{"formula": "ZrS₃ (zirconium trisulfide)", "sg": "P2₁/m", "xc": "PBE0", "computed bandgap [eV]": 2.68, "experiment": "optical gap 2.17 eV (monoclinic, single crystal, optical transmission)"}
{"formula": "Au (gold)", "sg": "Fm-3m", "xc": "vdW-DF2", "shear modulus of a randomly oriented polycrystal [GPa]": 5.23, "Young's modulus of a randomly oriented polycrystal [GPa]": 15.4, "polycrystalline Poisson's ratio ν": 0.471, "elastic stiffness coefficient c11 [GPa]": 92.5, "elastic stiffness coefficient c12 [GPa]": 84.6, "elastic stiffness coefficient c13 [GPa]": 84.6, "experiment": "shear modulus 27 GPa (approximate value), Young's modulus 79 GPa (fcc), Poisson's ratio 0.42 (fcc), C11 192.44 GPa (single crystal, 296.5 K), C12 157 GPa (single crystal, 298 K, adiabatic)"}
{"formula": "chalcostibite copper antimony disulfide", "sg": "Pnma", "xc": "revPBE+D3", "formation energy per atom [eV atom⁻¹]": -0.27, "experiment": "formation enthalpy -126.9 kJ/mol, or -0.3288 eV/atom (powder, 298 K, EMF with a Cu+ solid electrolyte)"}
{"formula": "Ti₂CS MAX phase", "xc": "LAK", "elastic stiffness coefficient c33 [GPa]": 374, "elastic stiffness coefficient c44 [GPa]": 159, "elastic stiffness coefficient c66 [GPa]": 124}
{"formula": "Mg10Si3O14(OH)4", "sg": "Pnn2", "xc": "vdW-DF3-opt2", "bulk modulus B [GPa]": 144, "experiment": "Mg10Si3O14(OH)4 (superhydrous phase B, Pnnm): bulk modulus 132.2 GPa (300 K, Birch-Murnaghan fit, pressure derivative fixed at 5.8, in situ X-ray diffraction)"}
{"formula": "RbSc(SeO₃)₂", "sg": "P6₃mc", "xc": "HSEsol", "computed bandgap [eV]": 5.98, "experiment": "optical gap 4.9 eV (298 K, UV-vis diffuse reflectance)"}
{"formula": "rutile zinc fluoride", "xc": "RPBE", "lattice parameter a [Å]": 4.898, "unit cell dimension c [Å]": 3.206, "experiment": "a = 4.703, c = 3.133 Å (tetragonal)"}
{"formula": "rock salt barium sulfide", "sg": "Fm-3m", "xc": "r2SCAN+rVV10", "bulk modulus B [GPa]": 47, "experiment": "bulk modulus 39.42 GPa (powder)"}
{"formula": "CeRu4Sb12", "sg": "Im-3", "xc": "r2SCAN0", "V/N [Å³ per atom]": 23.2}
{"formula": "wulfenite (lead molybdate)", "xc": "MS2", "shear modulus of a randomly oriented polycrystal [GPa]": 26.4, "Young's modulus of a randomly oriented polycrystal [GPa]": 71.0, "polycrystalline Poisson's ratio ν": 0.343, "elastic stiffness coefficient c11 [GPa]": 115, "elastic stiffness coefficient c12 [GPa]": 70.2, "elastic stiffness coefficient c13 [GPa]": 54.6, "experiment": "shear modulus 24 GPa, Young's modulus 66 GPa, Poisson's ratio 0.35, C11 109 GPa (wulfenite, 298 K), C12 68 GPa (wulfenite, 298 K), C13 50.7 GPa (experiment of Gabrielyan 1975)"}
{"formula": "α-manganese sulfide", "sg": "Fm-3m", "xc": "DFT-PBEsol", "formation energy per atom [eV atom⁻¹]": -0.50, "experiment": "formation enthalpy -51.2 kcal/mol (α, 298 K)"}
{"formula": "Cs₂Ba₃(P₂O₇)₂", "sg": "P2₁2₁2₁", "xc": "optB88-vdW", "V/N [Å³ per atom]": 17.6, "experiment": "volume 17.60 Å³/atom (296 K, diffraction)"}
{"formula": "CsYHgSe₃", "sg": "Cmcm", "xc": "revPBE+D3", "V/N [Å³ per atom]": 30.6, "experiment": "volume 30.65 Å³/atom (153 K, diffraction)"}
{"formula": "BaB6", "sg": "Pm-3m", "xc": "DFT-HSE06", "lattice parameter a [Å]": 4.255, "experiment": "a = 4.28 Å (CaB6 type, X-ray diffraction)"}
{"formula": "rock-salt LaTe", "sg": "Fm-3m", "xc": "revTPSS", "elastic stiffness coefficient c33 [GPa]": 155, "elastic stiffness coefficient c44 [GPa]": 7.4, "elastic stiffness coefficient c66 [GPa]": 7.4}
{"formula": "cervantite (antimony tetroxide)", "xc": "BEEF-vdW", "V/N [Å³ per atom]": 13.8, "experiment": "volume 12.83 Å³/atom (diffraction)"}
{"formula": "orthorhombic gadolinium scandate", "xc": "revPBE", "spin moment at the Gd site [Bohr magnetons]": 6.79}
{"formula": "macedonite (lead titanate)", "xc": "LAK", "formation energy per atom [eV atom⁻¹]": -2.61, "experiment": "formation enthalpy -1198.7 kJ/mol (macedonite, 298.15 K)"}
{"formula": "chalcopyrite copper indium diselenide", "xc": "PBE0", "elastic stiffness coefficient c33 [GPa]": 79.3, "elastic stiffness coefficient c44 [GPa]": 34.0, "elastic stiffness coefficient c66 [GPa]": 33.1}
{"formula": "alpha-manganese arsenide", "sg": "P6₃/mmc", "xc": "DFT-r2SCAN", "formation energy per atom [eV atom⁻¹]": -0.45, "experiment": "formation enthalpy -57.7 kJ/mol (NiAs type, 298 K)"}
{"formula": "Ru2VSi", "sg": "Fm-3m", "xc": "revTPSS", "spin moment at the V site [Bohr magnetons]": 0.80}
{"formula": "1T-titanium diselenide", "sg": "P-3m1", "xc": "B3LYP", "remark": "it relaxed far from the starting structure", "computed minimum vertical gap between the valence and conduction bands [eV]": 0.90, "experiment": "TiSe2 (P-3c1): band gap 0.09 eV (film, 3 layers, 10 K, ARPES)"}
{"formula": "Mn₄Nb₂O₉", "sg": "P-3c1", "xc": "r2SCAN+rVV10", "remark": "in its own antiferromagnetic order", "magnetization M [μ_B/atom]": 0.00}
{"formula": "beta-strontium cyanamide", "sg": "R-3m", "case": "with r2SCAN cell and atomic positions", "xc": "G0W0 from HSE06", "computed bandgap [eV]": 5.85}
{"formula": "cubic titanium tetrabromide", "xc": "PBE0", "V/N [Å³ per atom]": 47.6, "experiment": "volume 35.67 Å³/atom (diffraction)"}
{"formula": "antiperovskite MgNi₃C", "xc": "r2SCAN0", "spin moment at the Ni site [Bohr magnetons]": 0.27}
{"formula": "CdSb-type zinc monoarsenide", "xc": "rVV10", "V/N [Å³ per atom]": 20.6, "experiment": "volume 19.49 Å³/atom (300 K, diffraction)"}
{"formula": "Li₂GeO₃ (lithium metagermanate)", "sg": "Cmc2₁", "xc": "MS2", "lattice parameter a [Å]": 9.593, "unit-cell edge length b [Å]": 5.446, "unit cell dimension c [Å]": 4.847, "experiment": "a = 9.634, b = 5.481, c = 4.843 Å (diffraction, on the paper's own axes)"}
{"formula": "LaVO4", "sg": "P21/c", "case": "on the r2SCAN structure", "xc": "DD-RSH-CAM with spin-orbit coupling", "computed bandgap [eV]": 6.68, "experiment": "band gap 3.5 eV (monoclinic monazite, powder)"}
{"formula": "B2 MgAg", "sg": "Pm-3m", "xc": "r2SCAN0", "V/N [Å³ per atom]": 18.1, "experiment": "volume 18.16 Å³/atom (diffraction)"}
{"formula": "beta-cadmium diphosphide", "sg": "P4₃2₁2", "case": "with r2SCAN cell and atomic positions", "xc": "r2SCAN with spin-orbit coupling, by independent particles and with the shift to HSE06's gap", "high-frequency dielectric constant": 8.45, "experiment": "CdP2 (tetragonal): electronic permittivity 8.1 (single crystal, in the basal plane, 300 K, infrared reflectivity oscillator fit)"}
{"formula": "hexagonal close-packed zinc", "xc": "r2SCAN+D3", "V/N [Å³ per atom]": 13.9, "experiment": "volume 15.21 Å³/atom (diffraction)"}